First-principles data

Calculations on CuZr4P in P4/mcc with GGA-PBEsol yield a volume of 18.2 Å³ per atom. Calculations on body-centered cubic gold with DFT-LDA yield a volume of 16.6 Å³ per atom. In the lab, Au (Fm-3m) shows a volume of 16.96 Å³/atom (diffraction). With r²SCAN, we obtain for SnCa2BaO in P4/mmm a volume of 26.3 Å³ per atom. With SevenNet-0+D3(BJ) (machine-learned potential), we obtain for PbRuNbLi in F-43m a volume of 16.1 Å³ per atom. With rMS-RPBEl, we obtain for Ti2CO in P4/mmm a volume of 10.0 Å³ per atom. Calculations on AgLi2Sb in F-43m with PET-MAD-S 1.6 (machine-learned potential) yield a volume of 18.1 Å³ per atom. Experimentally, it has a volume of 17.83 Å³/atom (diffraction). With SevenNet-0 (machine-learned potential), we obtain for GaYSi2 in P4/mmm (remark: doubtful: it relaxed to a cell whose proportions differ from the given one's by over 8%) a volume of 18.6 Å³ per atom. Calculations on PbAg2S3 in Cmc21 with r²SCAN yield a volume of 25.4 Å³ per atom. With AM05, we obtain for Ir4NiCoSi4 in P-3m1 ((2+2) SL) a volume of 13.1 Å³ per atom. With PET-OMAD-S (machine-learned potential), we obtain for Zr2Hf2C in P4/mmm ((3+3) SL) a volume of 18.7 Å³ per atom. With MACE-MPA-0 (machine-learned potential), we obtain for 2H-silver gallium oxide a volume of 12.6 Å³ per atom. In the lab, AgGaO2 (Pna21) shows a volume of 13.59 Å³/atom (293 K, diffraction). With r²SCAN, we obtain for ScInN2 in Pmm2 (3 + 3 superlattice) a volume of 15.1 Å³ per atom. With PET-OMat-S (machine-learned potential), we obtain for InScTeSe in Pm ((1+1) SL) a volume of 27.2 Å³ per atom. Calculations on ZnAuMg2Ba in I4mm with SevenNet-0 (machine-learned potential) (remark: doubtful: it relaxed to a cell whose proportions differ from the given one's by over 8%) yield a volume of 26.5 Å³ per atom. Calculations on Zn2SiGeP2Sb2 in P1 ((2+2) SL) with GGA-PBEsol yield a volume of 23.0 Å³ per atom. Calculations on aluminum monosulfide (AlS) in I4/mmm with PET-OMAD-S (machine-learned potential) yield a volume of 17.0 Å³ per atom. Calculations on Y3PSbAs in P4/mmm (1 + 1 superlattice) with r²SCAN yield a volume of 25.9 Å³ per atom. With DFT-LDA, we obtain for BiAl2Cs2AsH2 in P3m1 ((1+1) SL) a volume of 25.6 Å³ per atom. Calculations on AgTi2Zr2 in Cmmm ((1+1) SL) with r²SCAN yield a volume of 19.6 Å³ per atom. Calculations on wurtzite cadmium sulfide in P63mc with HSE yield a volume of 25.5 Å³ per atom. In experiments on it, the volume is 25.12 Å³/atom (diffraction). With r²SCAN, we obtain for CuCo2Ti in P4/mmm (remark: doubtful) a volume of 11.7 Å³ per atom. With r²SCAN+D3(BJ)-ATM, we obtain for Ca6SiGeO2 in P4/mmm ((1+1) SL) a volume of 20.5 Å³ per atom. Calculations on Y2Ir2AlGa2 in Cm with MACE-MPA-0 (machine-learned potential) yield a volume of 19.1 Å³ per atom. Calculations on CuMoTi in P4/nmm with r²SCAN+SOC yield a volume of 14.5 Å³ per atom. With rVV10, we obtain for WMoZr2Se8 in Pm ((1+1) SL) a volume of 23.2 Å³ per atom. Calculations on GaAlGd in P6/mmm ((1+1) SL) with PET-OMat-S (machine-learned potential) yield a volume of 21.4 Å³ per atom. Calculations on HfMoTa2O8 in P2/m (2 + 2 superlattice) with rev-vdW-DF2 yield a volume of 13.0 Å³ per atom. Calculations on AlPdCaGe in R3m with GGA-PBEsol yield a volume of 20.4 Å³ per atom. Calculations on Zr6PbCd in P4/mmm ((1+1) SL) with GGA-PBEsol yield a volume of 21.7 Å³ per atom. Calculations on Rh3Zn3Ti2 in R-3m ((1+1) SL) with PET-OMat-S (machine-learned potential) yield a volume of 14.5 Å³ per atom. Calculations on TiAlB4 in P6/mmm (2 + 2 superlattice) with r²SCAN yield a volume of 8.5 Å³ per atom. With rev-vdW-DF2, we obtain for PbSnO2 in Pm ((1+1) SL) a volume of 18.7 Å³ per atom.